With PET-MAD-S 1.6 (machine-learned potential), we obtain for ordered Sc0.75Al0.25N [#139] (biaxial ε∥ = +1%, (001) plane) an energy relative to the unstrained structure of 2.789 meV per atom and a direction-averaged in-plane stress σip (positive for tension) of 4.116 GPa. Calculations on AgF2 [#136] with revPBE (remark: doubtful: it includes the strain energy of another functional's geometry) yield a formation energy per atom of -1.03 eV atom⁻¹. As measured, AgF2 (Pbca) has a formation enthalpy of -1.22 eV/atom (298.15 K). With PBEsol, we obtain for Ruddlesden-Popper Sr2HfO4 (remark: without LO-TO splitting) a highest-frequency Γ mode without LO–TO splitting of 624 cm⁻¹. Calculations on SrNiSi2O6 [#15] (in the CaNiSi2O6 lattice) with PBE yield an avg. NN distance rNN of 1.747 Å and an average of the 8 shortest interatomic distances from the Sr site of 2.572 Å. Calculations on HgZn5Se6 [Pm] (+2% biaxial strain in the (001) plane, other dimensions held) with r2SCAN yield an avg. NN distance rNN of 2.490 Å, a minimum first-shell distance around Hg of 2.658 Å and a longest Hg–neighbour distance in the first coordination sphere of 2.668 Å. Calculations on CsCl-type LaHg with PBEsol yield a calculated E_gap of 0.00 eV. Calculations on RbYCdN2 [#16] with PBEsol yield a volume of 24.1 Å³/atom. With PBEsol, we obtain for KTaS3 [#160] (at 2 GPa) a volume of 21.9 Å³/atom. With PBE+D3(BJ), we obtain for Sc2HgSe2Te2 [#160] (in the Sc2HgS2Te2 lattice) an avg. NN distance rNN of 2.673 Å and an average first-shell bond length around the Se site of 2.637 Å. With LDA, we obtain for fcc Co a DOS within ~0.2 eV of EF of 1.226 states/eV per atom, an average electron speed at the Fermi level of 3.538 10⁵ m/s, a spin polarization P close to the Fermi level of -57.81 %, a largest atomic spin magnetic moment of 1.565 μ_B, a shear modulus (VRH average) of 137.9 GPa and a modulus of elasticity (Hill average) of 355.9 GPa. Measurements on Co (Fm-3m) find a Young's modulus of 199.7 GPa (β (fcc), 298 K). Measurements on Co (cubic close-packed (fcc), nanocrystalline, Fm-3m) find an ordered moment of 1.8 μB (film, 21.6 nm, for Co, 300 K, SQUID magnetometry). Measurements on Co (hcp, P63/mmc) find a shear modulus of 76.4 GPa. Calculations on zinc-blende GaAs [F-43m] with PBE+D3 yield a shear modulus (VRH average) of 40.59 GPa, a modulus of elasticity (Hill average) of 101.2 GPa, an elastic tensor component C11 of 103.8 GPa, an elastic tensor component C12 of 47.95 GPa and an elastic tensor component C44 of 52.19 GPa. When GaAs (F-43m) is measured, the shear modulus is 46.6 GPa, the Young's modulus is 117 GPa, the C11 is 118.8 GPa (single crystal, 300 K), the C12 is 53.8 GPa (zinc blende, 300 K) and the C44 is 59 GPa (zincblende). Calculations on GaAlO3 [Cm] (at 5 GPa) with PBE yield an a of 12.07 Å, a b-axis lattice constant of 2.986 Å, a c lattice constant of 5.730 Å, a theoretical density of 4.791 g/cm3, an avg. NN distance rNN of 1.829 Å and a minimum first-shell distance around Ga of 1.828 Å. Calculations on Li7Pb2 [#65] (uniaxial strain ∥ [100]: -0.75%) with r2SCAN yield a volume of 18.4 Å³/atom. Experimentally, unstrained Li7Pb2 (P-3m1) has a volume of 18.66 Å³/atom (diffraction). With PBE, we obtain for RuAg2 [#225] (in the RuCu2 lattice) a DOS at EF of 0.403 states/eV per atom, a spin polarization P close to the Fermi level of -43.64 % and a largest atomic spin magnetic moment of 1.468 μ_B. Calculations on ordered Ge0.25Si0.75O2 [#5] with PBE yield a calculated E_gap of 4.65 eV. Calculations on PbAl2HfO6 [#155] with MACE-MPA-0+D3(BJ) (machine-learned potential) yield a volume of 10.6 Å³/atom.